First-principles data

Compound  Space group  Case  expt.  Method  Remark  Result
Pb$_{2}$MgS$_{2}$Se  P-3m1, no. 164  -  -  PET-OMAD-S (machine-learned potential)  -  volume 24 Å³ per atom
zinc blende cadmium sulfide  -  -  CdS (P63mc): static permittivity 8.9 (300 K)  PBEsol  doubtful  static dielectric constant 10
YScGaN3  P3m1  on the lattice of YScInN3  -  WC  -  electron effective mass 0.39 electron masses
AgNiSn$_{2}$  P-3m1, no. 164  -  -  r2SCAN  -  density of states within about 0.2 eV of the Fermi level 0.392 states/eV per atom; mean Fermi velocity 8.198 10⁵ m/s; shear modulus (Hill average) 37.15 GPa; Young's modulus (Hill average) 97.80 GPa; elastic constant C11 134.0 GPa; elastic constant C12 69.77 GPa
chalcopyrite Ga$_{0.5}$In$_{0.5}$As  -  -  -  PBEsol  -  density 5.489 g/cm³; mean distance to the nearest neighbour 2.503 Å; lattice constant a 5.885 Å; lattice constant c 11.68 Å; mean distance from the In site to its 4 nearest neighbours 2.629 Å
AlB2N2P  I-4m2  -  -  PBE  -  electron effective mass 0.35 electron masses
FeSi-type PtAl  -  at 6 gigapascals  -  PBEsol  -  density of states within about 0.2 eV of the Fermi level 0.156 states/eV per atom
IrO2  P42/mnm  -  -  PBEsol  -  bulk modulus 301 GPa
Sc4CuAu3  Im-3m  -  -  PET-MAD-S 1.6 (machine-learned potential)  -  bulk modulus 99 GPa
hcp magnesium  P6$_{3}$/mmc, no. 194  biaxially strained by +1.5% in the (0001) plane  -  PBEsol  -  strain normal to the (0001) plane -0.673 %
rock-salt BaS  Fm-3m  -  band gap 4.0 eV  GW (G0W0 from PBEsol)  -  theoretical band gap 3.5 eV
CaPb$_{3}$  Pm-3m, no. 221  -  volume 29.25 Å³/atom (diffraction)  r²SCAN+D3(BJ)  -  volume 29 Å³ per atom